Pt2B (P63/mmc), +2.25% biaxial strain in the (0001) plane by PET-OMat-S (machine-learned potential) -> E_strain 9.136 meV/atom, average in-plane stress (σxx + σyy)/2 (tensile > 0) 5.109 GPa
2H-carborundum, +1.5% shear, axes [1-100] and [0001] by HSE06+BSE -> refractive index at λ = 589 nm from the Bethe–Salpeter equation 2.697; vs experimental value: unstrained SiC (2H, P63mc): refractive index 2.6686 (at 500 nm)
Sn2GePb2 (R-3m) by DFT-LDA -> atomic volume 32.3 Å³/atom
CaYSe2 (R-3m) by r2SCAN meta-GGA -> unit-cell edge length a 4.098 angstrom, c 20.41 angstrom, ρ 4.816 g cm⁻³, average nearest-neighbor distance 2.907 angstrom
sodium thorium chloride Na2ThCl6 (P-31m, No. 162) by HSE06+D3(BJ) -> bulk elastic modulus 15 GPa
yttrium monosilicide (YSi) (P21/m, No. 11) by DFT (PBEsol) -> atomic volume 21.1 Å³/atom
sphalerite-type cadmium(II) telluride by DFT (PBEsol) (remark: without LO-TO splitting) -> maximum zone-center phonon frequency (no LO-TO splitting) 141 1/cm; vs experimental value: highest zone-centre phonon 141 cm⁻¹ (Raman scattering)
barium iron rhodium phosphide BaFeRhP2 (I-4m2, No. 119), +1% strain applied along the [001] axis by PET-OMat-S (machine-learned potential) (remark: without LO-TO splitting) -> maximum zone-center phonon frequency (no LO-TO splitting) 384 1/cm